ordered W0.5Mo0.5S1.5Se0.5, nanosheet, uniaxial ΔL/L_0 = -2% along the in-plane direction orthogonal to a shortest lattice vector by HSE06 hybrid DFT -> computed smallest direct gap 2.228 eV, hole mass (harmonic mean over directions) 0.453 m_e, energy relative to the unstrained cell 5.355 meV/atom, uniaxial stress, positive in tension -2.986 N/m
SrAg2SeTe (P3m1, #156), -3% biaxial strain parallel to (10-10) by GGA-PBEsol -> computed smallest direct gap 0.258 eV
LaYbH2O4 (Pm, #6), biaxially strained by -2.4% in the (100) plane, cell otherwise fixed by RS-DDH (remark: 4f levels left out) -> computed smallest direct gap 6.382 eV, median energy of the optical transitions 12.66 eV
La6AgAuO12 (C2/m, #12), -1.5% biaxial strain parallel to (001) by HSE06 hybrid DFT -> computed smallest direct gap 2.694 eV, energy relative to the unstrained cell 6.147 meV/atom, mean in-plane stress, positive in tension -4.007 GPa
YAlGeO5 (Pbam, #55) by B1WC -> computed smallest direct gap 5.617 eV
BaAl2TiO6 (P4/mmm) by evGW0@r2SCAN -> computed smallest direct gap 2.112 eV
anatase titanium dioxide, +2% biaxial strain parallel to (001) by B3LYP -> computed smallest direct gap 4.213 eV [experiment: unstrained TiO2 (anatase, I41/amd): smallest direct gap 3.5 eV]
BeSe2 (Pnnm, #58), under an applied pressure of 2 GPa by PBEsol+D3(BJ) -> computed smallest direct gap 0.384 eV
SrYAuS3 (P21/m, #11) by revM11 -> computed smallest direct gap 5.602 eV
ordered RbSr0.5Ca0.5As0.5P0.5 (Pm, #6), uniaxially strained by -1.5% along [100] by TM -> computed smallest direct gap 1.375 eV
PbTiAs2O8 (P-3, #147), keeping the BaTiAs2O8 lattice by GGA-PBEsol -> computed smallest direct gap 2.860 eV
PbZn3SSe3 (Pmm2, #25), uniaxial [010] strain of +1.5%, laterally clamped by GGA-PBEsol -> computed smallest direct gap 1.421 eV
C6H5FN2 (P-1) by r2SCAN+D3(BJ) -> computed smallest direct gap 3.837 eV
CdClI (P21/m, #11) by HSE06+D3 -> computed smallest direct gap 3.530 eV, hole mass (harmonic mean over directions) 0.731 m_e
ScCuO3 (Pbcm, #57) by LAK -> computed smallest direct gap 1.617 eV
strontium orthostannate (P21/c, #14), uniaxially strained by +0.8% along [010] by optB88-vdW -> computed smallest direct gap 2.524 eV [experiment: unstrained Sr2SnO4 (Cmce): optical gap 4.6 eV (roughly, at an unstated temperature, by optical absorption)]
LiH3O2 (C2/m, #12), -1.5% biaxial strain parallel to (001) by r2SCAN-L -> computed smallest direct gap 5.435 eV
C10H14MgN4O8 (P-1, #2), -0.75% biaxial strain parallel to (001) by CAM-B3LYP -> computed smallest direct gap 8.075 eV
Ga2TaBiO8 (Cmmm), at 6 GPa by DFT-LDA -> computed smallest direct gap 0.378 eV
Cd2Sn2SiO8 (C2/m, #12) by r2SCAN meta-GGA -> computed smallest direct gap 1.585 eV
ordered Cs0.25Li0.75TaSe3 (Im-3, #204) by HSE06 hybrid DFT -> computed smallest direct gap 0.235 eV
Mg2MoO5 (Cmcm), at 5 GPa by HSE06 hybrid DFT -> computed smallest direct gap 3.471 eV
CuCdHgGaTe4 (I-4, #82) by evGW0@r2SCAN -> computed smallest direct gap 0.836 eV
ordered Mg0.6Zn0.4Se0.2Te0.1S0.7 (Pm, #6) by B3LYP -> computed smallest direct gap 2.336 eV